ScGaAlN3 (Imm2) by LDA (remark: without LO-TO splitting) → highest zone-center phonon 648 cm⁻¹
NdFeSi3 (Fmm2) by PBEsol (remark: doubtful) → magnetic moment 0.62 μB per atom
Pb4Se3Te (Cmmm) by HSE12 → calculated band gap 0.78 eV
PbClBr (P4/nmm) by r²SCAN → volume 31.0 Å³ per atom
In2S2Se (Imm2) by r²SCAN → electron effective mass 0.19 electron masses
TiNbAlC (P63mc) by r²SCAN → volume 14.2 Å³ per atom
MgZn6Se7 (R3m) by PBEsol → volume 22.9 Å³ per atom
In2AlGa3As4Sb2 (Cm) by PBEsol → formation energy -0.16 eV per atom
skippenite (Bi2Se2Te) (R-3m), -0.75% biaxial strain in the (0001) plane by HSE06+D3(BJ) → calculated smallest direct gap 1.061 eV, energy relative to the unstrained cell 0.879 meV/atom, mean in-plane stress, positive in tension -0.657 GPa; vs experimental value: unstrained Bi2Se2Te (alloy, R-3m): band gap = 0.25 eV (ARPES at 10-80 K)
Hf2NbTe2 (I4/mmm) by vdW-DF2 → volume 27.0 Å³ per atom
RuRh3Al4 (P4/mmm) by AM05 → formation energy -1.00 eV per atom
ZnCd3Se4 (P-43m) by PBEsol → highest zone-centre vibration of the computed cell 213.5 cm⁻¹